Computed values

La3Se4 [I-43d]; SCAN; longitudinal sound speed cl: 3.90 km s⁻¹; shear sound velocity: 1.85 km s⁻¹; Debye characteristic temperature: 207 K; vs measured: Debye temperature 195 K (calorimetric)
orthorhombic iron disilicide; GGA-PBEsol; longitudinal sound speed cl: 8.61 km s⁻¹; shear sound velocity: 5.19 km s⁻¹; Debye characteristic temperature: 742 K; vs measured: Debye temperature 618 K (β, powder, 300 to 850 K, from temperature dependence of Mössbauer absorption area, Mössbauer f-factor)
cubic gallium arsenide; AM05; longitudinal sound speed cl: 4.89 km s⁻¹; shear sound velocity: 2.89 km s⁻¹; Debye characteristic temperature: 333 K; vs measured: longitudinal speed of sound 5.12 km/s, transverse speed of sound 3.35 km/s (single crystal, 300 K, piezoelectrically active shear mode), Debye temperature 344 K (0 K)
Al [Fm-3m]; revTPSS; longitudinal sound speed cl: 6.99 km s⁻¹; shear sound velocity: 3.62 km s⁻¹; Debye characteristic temperature: 478 K; vs measured: longitudinal speed of sound 6320 m/s (acoustic wave velocities), transverse speed of sound 3.111 km/s (298 K, quasi-isotropic), Debye temperature 428 K (referred to 0 K)
alunite (KAl3S2O14H6); optB88-vdW; longitudinal sound speed cl: 7.02 km s⁻¹; shear sound velocity: 4.37 km s⁻¹; Debye characteristic temperature: 668 K
bcc vanadium; PBE+D3; longitudinal sound speed cl: 6.17 km s⁻¹; shear sound velocity: 2.42 km s⁻¹; Debye characteristic temperature: 340 K; vs measured: longitudinal speed of sound 6000 m/s (bcc), transverse speed of sound 2775 m/s (polycrystal), Debye temperature 380 K (calorimetric, low-temperature limit)
zinc-blende cadmium sulfide [F-43m]; r²SCAN; longitudinal sound speed cl: 4.21 km s⁻¹; shear sound velocity: 1.92 km s⁻¹; Debye characteristic temperature: 216 K; vs measured: CdS (P63mc): longitudinal speed of sound 4.5 km/s (single crystal, 300 K, piezoelectrically active mode), transverse speed of sound 1.8 km/s (300 K); CdS (wurtzite, P63mc): Debye temperature 219 K (0 K)
Ti2Na2Sb2O [I4/mmm]; BLYP; longitudinal sound speed cl: 4.25 km s⁻¹; shear sound velocity: 2.38 km s⁻¹; Debye characteristic temperature: 280 K; vs measured: Debye temperature 209 K (calorimetric, low-temperature heat capacity fit)
pyrochlore Os2KO6; PBE+D3; longitudinal sound speed cl: 6.06 km s⁻¹; shear sound velocity: 3.54 km s⁻¹; Debye characteristic temperature: 478 K; vs measured: Debye temperature 280 K (β-pyrochlore)
B2 thallium bromide; BLYP; longitudinal sound speed cl: 1.80 km s⁻¹; shear sound velocity: 0.786 km s⁻¹; Debye characteristic temperature: 70.8 K; vs measured: longitudinal speed of sound 2.142 km/s (CsCl type, single crystal, 298 K, Hill average of single-crystal constants, ultrasonic pulse), transverse speed of sound 1.096 km/s (CsCl type, single crystal, 298 K, Hill average of single-crystal constants, ultrasonic pulse), Debye temperature 116 K (cubic, single crystal)
CoLaGe3 [I4mm]; BLYP; longitudinal sound speed cl: 4.38 km s⁻¹; shear sound velocity: 2.46 km s⁻¹; Debye characteristic temperature: 299 K
Fe14Y2B [P4_2/mnm]; r2SCAN+rVV10; longitudinal sound speed cl: 6.09 km s⁻¹; shear sound velocity: 3.40 km s⁻¹; Debye characteristic temperature: 476 K; vs measured: Debye temperature 429 K (298 K)
pyrite-type nickel diselenide; AM05; longitudinal sound speed cl: 4.91 km s⁻¹; shear sound velocity: 2.59 km s⁻¹; Debye characteristic temperature: 339 K; vs measured: Debye temperature 297 K (calorimetric, low-temperature limit)
AlB2-type TaB2 [P6/mmm]; RPBE; longitudinal sound speed cl: 6.74 km s⁻¹; shear sound velocity: 3.96 km s⁻¹; Debye characteristic temperature: 618 K; vs measured: Debye temperature 452 K (calorimetric, low temperature, acoustic modes only convention, low-temperature heat capacity)
rock-salt rubidium iodide [Fm-3m]; rev-vdW-DF2; longitudinal sound speed cl: 2.32 km s⁻¹; shear sound velocity: 1.26 km s⁻¹; Debye characteristic temperature: 105 K; vs measured: longitudinal speed of sound 2.25 km/s (at 298 K), transverse speed of sound 1.2 km/s (at 298 K), Debye temperature 103 K (from elastic constants)
1T-nickel ditelluride; r²SCAN; longitudinal sound speed cl: 3.09 km s⁻¹; shear sound velocity: 1.65 km s⁻¹; Debye characteristic temperature: 172 K